Simulation summary

Pb5CdSeTe5 [P3m1] was studied in TASK, where its directional harmonic mean hole mass ⟨1/mh*⟩⁻¹ equals 0.216 m_0. Rb2SnClBr5 [I4mm] was studied in HSE06 hybrid DFT, where its effective mass of electrons equals 0.41 m_0. Within DFT-LDA, SnV2S6 [C2/m] (ferromagnetically ordered) is found to have a calculated electronic band gap of 0.00 eV. YNiAl4Sn2 [R-3m] was studied in PET-OMat-S (machine-learned potential), where its volume equals 21.3 Å³ per atom. ordered Ba0.5Ca0.5TiO3 [Pmm2] was studied in HSE06 hybrid DFT, where its mass per unit volume equals 5.030 g/cm3, its average nearest-neighbor distance equals 2.011 Å, its length of lattice vector a equals 3.879 Å, its b-axis length equals 5.573 Å, its unit-cell parameter c equals 5.637 Å and its average Ca-site bond length (12 nearest neighbors) equals 2.777 Å. VMo4Sn [Cmmm] (at 3 gigapascals) was studied in TASK, where its electronic density of states near the Fermi level (within about 0.2 eV) equals 0.870 states/eV per atom. Within DFT (PBEsol), Sc2MnCuSi4 [Amm2] is found to have a volume of 14.2 Å³ per atom. Within r2SCAN meta-GGA, TiSiC2 [P63mc] is found to have a directional harmonic mean hole mass ⟨1/mh*⟩⁻¹ of 0.714 m_0. Within DFT (PBEsol), Co2PtCu2 [R-3m] (at the lattice parameters of Co2NiCu2) is found to have a net spin moment of 0.67 Bohr magnetons per atom. BaRhIrSn2 [P4/nmm] was studied in SevenNet-l3i5 (machine-learned potential), where its lowest optical-branch frequency at the BZ center (negative for an imaginary mode) equals 35.76 1/cm. In5GaSb6 [C222] (+2% equibiaxial strain in (010)) was studied in r2SCAN meta-GGA, where its length of lattice vector a equals 6.617 Å, its b-axis length equals 19.05 Å, its unit-cell parameter c equals 6.620 Å, its mass per unit volume equals 5.471 g/cm3, its average nearest-neighbor distance equals 2.790 Å and its minimum first-shell coordination distance d_min of Sb equals 2.707 Å. Ge2SeTe [Pmn21] was studied in rev-vdW-DF2, where its E_f equals -0.15 eV/atom. In experiments on C22H12N2O2S (P-1) at ambient pressure, the volume is 10.21 Å³/atom (173 K, diffraction). Within r2SCAN+D3(BJ), C22H12N2O2S [P-1] (at 0.5 GPa) (remark: doubtful: the cell isn't fully relaxed) is found to have a volume of 9.5 Å³ per atom. When SiO2 (P6222) is measured, the volume is 13.23 Å³/atom (diffraction). high quartz (SiO2) was studied in Vashishta (force field), where its volume equals 13.3 Å³ per atom. Within SevenNet-0 (machine-learned potential), ZrNbNi2Ge2 [Pmn21] is found to have an E_f of -0.66 eV/atom. V2MoO8 [Cmm2] was studied in HSE06 hybrid DFT, where its calculated electronic band gap equals 2.04 eV. Within DFT (PBEsol), Nb3Fe2Au [P4/mmm] is found to have an elastic stiffness coefficient c13 of 178.0 GPa, an elastic stiffness coefficient c33 of 304.7 GPa, an elastic stiffness coefficient c44 of 81.70 GPa, a max. atomic spin moment ms of 0.256 μ_B, an isotropic Poisson ratio (VRH) of 0.357 and a polycrystalline longitudinal elastic wave velocity vl of 5.269 km/s. Cu4PbSiS4Se2 [Cm] was studied in PET-MAD-S 1.6 (machine-learned potential), where its E_f equals -0.40 eV/atom. FePSe [Immm] was studied in r2SCAN meta-GGA, where its electronic density of states near the Fermi level (within about 0.2 eV) equals 0.592 states/eV per atom, its spin polarisation in the vicinity of the Fermi level equals -11.15 % and its max. atomic spin moment ms equals 1.959 μ_B. Within HSEsol, Ni2Pd2Cu [Cmcm] is found to have an electronic density of states near the Fermi level (within about 0.2 eV) of 0.289 states/eV per atom, a spin polarisation in the vicinity of the Fermi level of -27.02 % and a max. atomic spin moment ms of 1.052 μ_B. Hf2TiSe6 [C2/m] was studied in r2SCAN+rVV10, where its calculated electronic band gap equals 0.21 eV. Within DFT (PBEsol), CrN2 [P-6m2] is found to have a volume of 7.7 Å³ per atom. Ir3Te2 [R32] (at the lattice parameters of Pt3Te2) was studied in r2SCAN meta-GGA, where its electronic density of states near the Fermi level (within about 0.2 eV) equals 0.696 states/eV per atom. Experimentally, CdSiO3 (monoclinic, P21/c) has a formation enthalpy of -1189 kJ/mol, or -2.465 eV/atom (298 K). CdSiO3 [R-3] was studied in HSE06 hybrid DFT, where its E_f equals -2.10 eV/atom. WAlGe [I4mm] was studied in PET-OMat-S (machine-learned potential), where its isotropic shear modulus μ (Hill approximation) equals 79.25 GPa, its Hill Young's modulus EH equals 203.7 GPa, its elastic stiffness coefficient c11 equals 203.2 GPa, its elastic stiffness coefficient c12 equals 177.3 GPa, its elastic stiffness coefficient c13 equals 92.06 GPa and its elastic stiffness coefficient c33 equals 293.0 GPa. In2AlAs3 [Imm2] was studied in r2SCAN meta-GGA, where its length of lattice vector a equals 4.211 Å, its b-axis length equals 12.63 Å, its unit-cell parameter c equals 5.960 Å, its mass per unit volume equals 5.042 g/cm3 and its average nearest-neighbor distance equals 2.518 Å. Within HSE06 hybrid DFT, Sc6WO12 [R-3] (+2.4% biaxial strain in the (0001) plane) is found to have a calculated minimum direct band gap of 4.750 eV and an average of the two in-plane principal stresses (tension taken as positive) of 6.941 GPa. WO2 [Fm-3m] was studied in DFT (PBEsol), where its elastic stiffness coefficient c44 equals 84.07 GPa and its isotropic Poisson ratio (VRH) equals 0.434. Ti3Te4 [P63/m] (at the lattice parameters of Sb3Te4) was studied in HSEsol, where its calculated electronic band gap equals 0.00 eV. Within EAM (force field), Co5PtCu [I4mm] is found to have an isotropic shear modulus μ (Hill approximation) of 55.64 GPa, a Hill Young's modulus EH of 150.6 GPa, an elastic stiffness coefficient c11 of 256.7 GPa, an elastic stiffness coefficient c12 of 102.8 GPa, an elastic stiffness coefficient c13 of 156.2 GPa and an elastic stiffness coefficient c33 of 194.1 GPa. Within r2SCAN meta-GGA, ordered AgGaS0.5Se1.5 [P1] (P1-type order, 58% pairs of dissimilar atoms) is found to have a mass per unit volume of 5.385 g/cm3, an average nearest-neighbor distance of 2.386 Å, a length of lattice vector a of 7.057 Å, a b-axis length of 7.144 Å and a unit-cell parameter c of 8.137 Å. Within PET-MAD-S 1.6 (machine-learned potential), Zr4PbCdC2 [P-6m2] is found to have an elastic stiffness coefficient c44 of 35.09 GPa, an isotropic Poisson ratio (VRH) of 0.271, a polycrystalline longitudinal elastic wave velocity vl of 4.638 km/s, a polycrystalline transverse sound velocity of 2.598 km/s and an elastic-constant Debye temperature TD of 325.3 K.